According to r²SCAN, ScPt2Sn (Fm-3m) has a formation energy of -0.93 eV per atom. At the r²SCAN level, Mg2ZnO3 (P-3m1) shows a formation energy of -2.49 eV per atom. At the r²SCAN level, GaCo<sub>2</sub>Y<sub>2</sub> (Immm) (spin-unpolarized) shows a formation energy of -0.26 eV per atom. According to r²SCAN, KSiH<sub>3</sub> (R3m) has a formation energy of -0.16 eV per atom. At the r²SCAN level, CeAc2O5 (R-3m) shows a formation energy of -3.61 eV per atom. Experimentally, GaAsO4 (P3121) has a formation enthalpy of -240.6 kcal/mol (298 K). At the r²SCAN level, GaAsO<sub>4</sub> (P2<sub>1</sub>/c) shows a formation energy of -1.63 eV per atom. According to GGA-PBE, RhBaGe<sub>3</sub> (I4mm) has a formation energy of -0.58 eV per atom. Experimentally, Ca2ZnN2 (I4/mmm) has a formation enthalpy of -0.785 eV/atom (298 K, calorimetry). At the r²SCAN+rVV10 level, Ca2ZnN2 (I4/mmm) shows a formation energy of -0.91 eV per atom. At the r²SCAN level, Zr<sub>2</sub>ScSi<sub>4</sub>Te<sub>2</sub> (I4/mmm) shows a formation energy of -0.72 eV per atom. At the r²SCAN+rVV10 level, AlLuO<sub>3</sub> (R3c) shows a formation energy of -3.64 eV per atom. At the r²SCAN level, Mg3O2(OH)2 (R-3m) shows a formation energy of -2.35 eV per atom. According to r²SCAN+rVV10, Co<sub>3</sub>Th<sub>3</sub>Sb<sub>4</sub> (I-43d) has a formation energy of -0.72 eV per atom.